Simulation summary

When La2Ag3Pd in #25 (fixed La2Ag3Ni cell) is calculated with DFT-PBEsol, the density of states within about 0.2 eV of the Fermi energy is 0.727 states/eV per atom.

When CoIrPt2Cu2 in C2/m is calculated with DFT-r2SCAN, the density of states within about 0.2 eV of the Fermi energy is 0.638 states/eV per atom, the spin polarization ratio near the Fermi energy is -41.14 % and the highest spin magnetic moment among all atomic sites is 2.138 Bohr magnetons.

We ran rVV10 on C14H24N2NiO15P4 in #15 (at a pressure of 1 GPa) (remark: without LO-TO splitting) and found that its top zone-centre optical mode is 3269 1/cm.

When CoCu4Al2 in I4mm is calculated with DFT-r2SCAN, the average volume per atom is 12.6 Å3/atom.

We ran MACE-MPA-0 (machine-learned potential) on Ag2InGaSeTe3 in #1 (P1 site ordering, fraction of unlike pairs = 50%) and found that its ΔH_f is -0.32 eV per atom.

We ran rVV10 on CrMoS4Cl in #129 and found that its ΔH_f is -0.55 eV per atom.

We ran DFT-r2SCAN on Nb2TaMo6 in #12 (under uniaxial strain of -4.5% in the [100] direction, other dimensions fixed) and found that its average nearest-neighbor distance is 2.633 Å, its shortest Mo–X distance (X in the first shell) is 2.629 Å and its maximum first-shell Mo–neighbour separation r_max is 2.776 Å.

We ran rev-vdW-DF2 on HfZrVS6 in #156 (+6.75% [11-20]/[1-100] shear strain) and found that its magnetization M is 0.11 μB per atom.

When C3BrN in P21/m is calculated with r2SCAN+D3(BJ), the electron effective mass m* is 0.99 m_0.

We ran PET-MAD-S 1.6 (machine-learned potential) on Al2SnN in #194 (remark: doubtful: it relaxed to a cell whose proportions differ from the given one's by over 8%) and found that its ΔH_f is -0.18 eV per atom.

When BaPbGe2O6 in #225 (fixed SrPbGe2O6 cell) is calculated with DFT-r2SCAN, the average nearest-neighbor distance is 2.072 Å and the average distance from the Ba site to its 12 nearest neighbors is 2.707 Å.

We ran PET-OMat-S (machine-learned potential) on Ni6InGaN in #129 and found that its ΔH_f is -0.19 eV per atom.

When In3AsSb2 in #8 is calculated with DFT-PBEsol, the density of states within about 0.2 eV of the Fermi energy is 0.398 states/eV per atom.

When carbon ditelluride (CTe2) in #64 (at a pressure of 0.5 GPa) is calculated with HSE06+D3, the calculated minimum direct energy gap is 1.353 eV.

When karrooite (MgTi2O5) in Cmcm (+1.6% biaxial strain in the (010) plane) is calculated with DFT-PBEsol, the elastic strain energy is 4.825 meV per atom and the ⟨σ_∥⟩ (tension positive) is 4.457 GPa.

As measured, unstrained Bi2O2Se (I4/mmm) has a hole mass of 0.3 m_e (single crystal, transverse, ARPES). We ran DFT-PBEsol on bismuth oxyselenide (Bi2O2Se) in #139 (ε_[100] = +0.75%, uniaxial) and found that its directionally averaged hole effective mass (harmonic mean) is 0.465 m_0, its elastic strain energy is 0.365 meV per atom and its axial stress under uniaxial loading (tensile positive) is 0.906 GPa.